Computed values

monoclinic As2Se2S (C2/m, No. 12), N(S), optimal growth conditions for forming the defect; r2SCAN+rVV10 with HSE06 band edges; charge-state 0 formation energy (E_F at the VB maximum) 2.74 eV; charge-state -1 formation energy (E_F at the VB maximum) 2.74 eV
triclinic SmBO3 (100) surface, outermost layer O, subsurface O and Sm and, on the other side, outermost layer 2 O, subsurface Sm; DFT-r2SCAN; surface energy averaged over both terminations 0.82 J m-2; filled surface-state level above E_v 0.59 eV; bulk CBM minus lowest unoccupied surface-state energy 0.74 eV; average isotropic surface stress (positive = tensile) 1.3 N/m
Au0.5Bi1.5Se3 (R-3m, No. 166), disordered solid solution; r2SCAN+rVV10 (remark: Its Au was calculated without spin, though such an ion may have a moment. In our three tests the state with spin was the lower, so these values may be a wrong state's); mixing enthalpy ΔH_mix 48.3 meV atom⁻¹; solid-solution interaction parameter W 0.644 eV per shared site; density ρ 7.67 g cm⁻³; excess volume relative to Vegard's law 5.2 %
Pt0.35Mo0.65S2 (R3m, No. 160), disordered solid solution; r2SCAN+rVV10 (remark: The cell didn't keep the structure that is given, since its atoms moved up to 1.4 Å from their sites, so its values are those of a distorted form); ⟨Mo–S⟩ bond length 2.42 Å; ⟨Pt–S⟩ bond length 2.57 Å
LaCu3Fe4O12 (Im-3); r2SCAN+U; volume per atom 10.2 Å^3/atom; vs experiment: volume 10.25 Å³/atom (300 K, diffraction)
β-Si3N4, As(i), optimal growth conditions for forming the defect; r2SCAN with HSE06 band edges (remark: further charges may be stable); charge-state -3 formation energy (E_F at the VB maximum) 18.63 eV
rhombohedral NaSmTe2 (R-3m, No. 166), Na_Sm + Sm_Na antisite pair, charge: 0; r2SCAN+rVV10; antisite pair formation energy (nearby sites) 0.86 eV
monoclinic CuMg9O10 (30-1) surface (C2/m, No. 12), outermost layer CuMg9O10, subsurface CuMg9O10; DFT-r2SCAN; m_loc of the uppermost Cu sites 0.67 μ_B
orthorhombic Ba4YSbO8 (101) surface (Cmmm, No. 65), outermost layer O, subsurface Ba4YSbO6, from the bulk band edges; DFT-r2SCAN; electron affinity χ 0.36 eV
tetragonal CaGa4 (101) surface (I4/mmm, No. 139), outermost layer Ga, subsurface Ga and Ga; DFT-r2SCAN; work function φ 4.48 eV
beta-BiFeO3; r2SCAN+U; net magnetic moment μ 0.00 μB/atom; vs experiment: BiFeO3 (perovskite): saturation moment per atom 0.01 μB (in a saturating field, 5 K, weak ferromagnetism of canted antiferromagnet, epitaxial film, SQUID magnetometry)
m-HfO2, Zr(Hf)–V(Hf) complex; DFT-HSE06; metastable (2-/3-) thermodynamic transition level above the valence band edge 2.23 eV; metastable (2-/3-) thermodynamic transition level below the conduction band edge 3.46 eV
orthorhombic ordered CdTe0.75S0.25 (Pmm2, No. 25), cadmium-site vanadium, site multiplicity 1, Wyckoff letter b, coordinates 0, 0.5, 0.06; r2SCAN+rVV10 with HSE06 band edges; emission FWHM at 300 K for electron capture in charge state +1 0.32 eV
rhombohedral Cs2LiAl3F12 (R-3m, No. 166), hole self-trapping; DFT-r2SCAN; energy gain of the trapped state over the delocalized state 1.86 eV; energy level above the valence band maximum 4.44 eV; lattice deformation energy 2.58 eV; hopping energy barrier E_hop 0.78 eV
alpha-GeS, Cl(S), optimal growth conditions for forming the defect; r2SCAN+rVV10 with HSE06 band edges; formation energy for E_F in the middle of the band gap 0.92 eV
orthorhombic Cu8SiSe6; r2SCAN with HSE06 band edges (remark: By its imaginary polar vibration the perfect crystal would distort at 0 K, and these numbers are for the undistorted form); n-type Fermi-level limit below the conduction band edge 0.78 eV